Computed values

CoGe (space group Pm-3m) by MS2 → magnetic moment 0.45 μB/atom
Cu2O (space group Pn-3m), +3% strain along [111], no Poisson relaxation by GW (G0W0 from PBE) → theoretical band gap 1.32 eV [measured: unstrained Cu2O (cuprite, Pn-3m): band gap = 2.17 eV]
YOs2Si2 (space group I4/mmm) by GGA-PBE → theoretical band gap 0.00 eV
MgAg2SiS4 (space group I-4) by BLYP → elastic constant C13 43.46 GPa, elastic constant C33 62.18 GPa, elastic constant C44 21.44 GPa
CoInSn2 (space group P-6m2) by MACE-MPA-0 (machine-learned potential) → formation energy 0.04 eV/atom
Tl2SbBi (space group P4/mmm), on the lattice of In2SbBi by PBE+D3(BJ) → bulk modulus 50 GPa
ordered Sn0.25Si0.25Ge0.5 (space group R3m), uniaxial strain ε = +1.6% along [0001] by revTPSS → density of states within about 0.2 eV of the Fermi level 0.061 states/eV per atom, energy relative to the unstrained cell 2.327 meV/atom, uniaxial stress, positive in tension 1.817 GPa
w-BN by vdW-DF-cx (remark: doubtful: it includes the strain energy of another functional's geometry) → energy relative to the Fmm2 structure -29.64 meV/atom
ordered Ge0.25Si0.75O2 (space group Immm) by GGA-PBE → volume 8.6 Å³/atom
Ti2NiSi6 (space group Immm) by GGA-PBE → density of states within about 0.2 eV of the Fermi level 0.587 states/eV per atom
BaSrPt2As2 (space group P-3m1), uniaxial strain ε = -3% along [11-20] by GGA-PBEsol → volume 24.2 Å³/atom
TiO2 (space group P3221), under biaxial strain of +1.6% in the (0001) plane by GGA-PBEsol → theoretical band gap 3.35 eV [measured: unstrained TiO2 (phase not stated): band gap = 3.0 eV (298 K)]
Ta2SbAsO10 (space group Pm), under 10 GPa by optB86b-vdW → density of states within about 0.4 eV of the Fermi level 0.052 states/eV per atom
ZnSiO3 (space group R32), uniaxial strain ε = +2.4% along [0001] by LDA → volume 8.8 Å³/atom [measured: unstrained ZnSiO3 (C2/c): volume = 11.05 Å³/atom (diffraction)]
CdZnGeO4 (space group Imma) by PBE+D3(BJ) (remark: doubtful: it includes the strain energy of another functional's geometry) → formation energy -1.37 eV/atom
GeC (space group R-3m), under 6 GPa by GFN1-xTB (tight binding) (remark: doubtful: it relaxed to a cell whose proportions differ from the given one's by over 8%) → theoretical smallest direct gap 1.052 eV